Computed values

Crystal & Symmetry & Case & Theory & Remark & Result & experiment \\
\hline
Zr$_2$NbCd$_3$ & P4/mmm & - & r2SCAN meta-GGA & - & E$_{form}$ -0.05 eV atom⁻¹ & - \\
ScSbTe$_3$(11-1) & C2/c & - & r2SCAN+rVV10 & - & IP 5.38 eV & - \\
NaCa$_2$Ga$_2$N$_2$F & I4/mmm & - & DFT (PBEsol) & - & phonon contribution to the resistivity at T = 300 K along the best-conducting axis 11.07 μΩ cm; resistivity anisotropy ρ$_{max}$/ρ$_{min}$ 1359.46; resistivity due to phonon scattering at 77 K, calculated with Ziman's formula 2.62 μΩ cm; phonon-limited temperature coefficient of resistivity α (300 K) 0.374 % per K; Drude transport lifetime τ$_{tr}$ at T = 300 K 24.6 fs; ħω_p (PBEsol) 3.46 eV & - \\
Sr$_4$SiAs$_4$(210) & P-43n & - & r2SCAN+rVV10 & may be polar & surface energy 0.87 J m-2 & - \\
Zr$_8$Re & C2/m & - & r2SCAN meta-GGA & - & volumetric mass density 7.59 g/cc; E$_{hull}$ (compound itself excluded from the hull) 24 meV per atom; cohesive energy 5.92 eV atom⁻¹; total DOS at the Fermi energy 0.94 per eV per atom & - \\
scandium oxide & R-3c & - & r2SCAN meta-GGA & - & atomic volume 11.7 A^3/atom & Sc2O3 (Ia-3): volume 11.89 Å³/atom (296 K, diffraction) \\
MgIn$_2$SnP$_4$ & I-42m & - & G0W0 with spin-orbit coupling & - & computed energy gap 1.87 eV & - \\
Hf$_3$Bi & I-4 & - & r2SCAN meta-GGA & - & atomic volume 23.1 A^3/atom & - \\
V2Mo2O11 & P1 & - & HSE06 hybrid DFT & - & computed energy gap 2.51 eV & - \\
Au$_5$Si$_3$ & Imm2 & - & DFT (PBEsol) & - & net magnetic moment μ 0.00 Bohr magnetons per atom & - \\
ScNb$_3$O$_6$ & P6$_3$22 & species: O2 & r2SCAN meta-GGA & - & energy released on O$_2$ uptake 7.47 eV per molecule; O$_2$ uptake by weight in the first reaction step 7.6 % & - \\
GdAgTi$_2$O$_6$(210) & Pmn2$_1$ & - & r2SCAN meta-GGA & - & surface energy 1.01 J m-2 & - \\